DFT results

Task: estimate the HSE06 result for trigonal BaGaGeH (P3m1).
Answer: V/N 21.3 Å^3/atom

Q: What does r2SCAN give for hexagonal Sc2Fe3Al (P63/mmc)?
A: The V/N is 15.3 Å^3/atom.

Q: What does HSEsol give for hexagonal BaMgTeSe (P63mc)?
A: The V/N is 35.4 Å^3/atom.

Task: estimate the r2SCAN result for tetragonal zinc(II) fluoride (I-42d).
Answer: V/N 23.4 Å^3/atom
Experimentally, ZnF2 (P42/mnm) has a volume of 11.55 Å³/atom (diffraction).

Task: estimate the PBEsol result for cubic FeHfF6.
Answer: V/N 16.5 Å^3/atom

Q: What does r2SCAN give for rhombohedral KZn4BiAs2 (R-3m)?
A: The V/N is 24.1 Å^3/atom.

Task: estimate the r2SCAN result for cubic Rb2BiTaO6 (Fm-3m).
Answer: V/N 13.9 Å^3/atom

Task: estimate the r²SCAN+rVV10 result for orthorhombic TiOI (Pmmn).
Answer: V/N 21.4 Å^3/atom

Task: estimate the r²SCAN+rVV10 result for Cu3MgS4 (P-4m2).
Answer: V/N 18.3 Å^3/atom

Q: What does r2SCAN give for hexagonal CaCeNi4Al2 (P-6m2)?
A: The V/N is 17.3 Å^3/atom.

Q: What does r2SCAN give for CsLiCdTe2 (P42/mmc)?
A: The V/N is 34.6 Å^3/atom.

Task: estimate the r2SCAN result for monoclinic LiCuCoF6 (Pc).
Answer: V/N 10.6 Å^3/atom

Q: What does r²SCAN+rVV10 give for Pa2RhSb4 (P-4m2)?
A: The V/N is 24.8 Å^3/atom.

Q: What does PBE give for monoclinic K2MnI6 (P21/c)?
A: The V/N is 40.7 Å^3/atom.

Task: estimate the r2SCAN result for NiCuAl2 (P4/mmm).
Answer: V/N 12.3 Å^3/atom

Q: What does r2SCAN give for cubic Co2MnIn (Fm-3m)?
A: The V/N is 13.8 Å^3/atom.

Task: estimate the r2SCAN result for rhombohedral SnNb3S6 (R-3m).
Answer: V/N 20.5 Å^3/atom

Q: What does r2SCAN give for orthorhombic Nd2SnS5 (Pbam)?
A: The V/N is 22.1 Å^3/atom.
As measured, it has a volume of 21.40 Å³/atom (293 K, diffraction).

Q: What does r2SCAN give for orthorhombic NiPdTe (Pnma)?
A: The V/N is 16.8 Å^3/atom.

Task: estimate the PBE result for Li2Ir3B2 (Pbam).
Answer: V/N 11.4 Å^3/atom

Task: estimate the r2SCAN result for NiAs-type titanium monoantimonide (P63/mmc).
Answer: V/N 22.0 Å^3/atom
When it is measured, the volume is 22.91 Å³/atom (diffraction).

Task: estimate the r2SCAN result for Hf6Rh3Au4Sn7 (R3).
Answer: V/N 22.6 Å^3/atom

Task: estimate the r2SCAN result for triclinic C3HS5Cl (P1).
Answer: V/N 19.7 Å^3/atom

Task: estimate the r²SCAN+D4 result for hexagonal AlN2Cl3 (P63mc).
Answer: V/N 25.3 Å^3/atom

Q: What does r2SCAN give for tetragonal BaCu2O2 (I41/amd)?
A: The V/N is 16.5 Å^3/atom.
Measurements on BaCu2O2 (I41/amd) find a volume of 16.48 Å³/atom (diffraction).

Q: What does r²SCAN+D4 give for PCl5 (C2/m)?
A: The V/N is 25.3 Å^3/atom.

Q: What does r2SCAN give for cubic GdLuAl4 (F-43m)?
A: The V/N is 19.8 Å^3/atom.

Q: What does r2SCAN give for orthorhombic NbW3B2 (Fmm2)?
A: The V/N is 12.6 Å^3/atom.

Task: estimate the r2SCAN result for monoclinic elemental tin (P2/m).
Answer: V/N 36.9 Å^3/atom
Measurements on Sn (I41/amd) find a volume of 27.06 Å³/atom (298 K, diffraction).

Task: estimate the r²SCAN+U+rVV10 result for tetragonal VMoBr6 (P42/m).
Answer: V/N 30.3 Å^3/atom

Task: estimate the r2SCAN result for orthorhombic Mn4FeIr (Amm2).
Answer: V/N 13.4 Å^3/atom

Q: What does r²SCAN+U give for monoclinic Na2Ni3RuO8 (C2/m)?
A: The V/N is 11.7 Å^3/atom.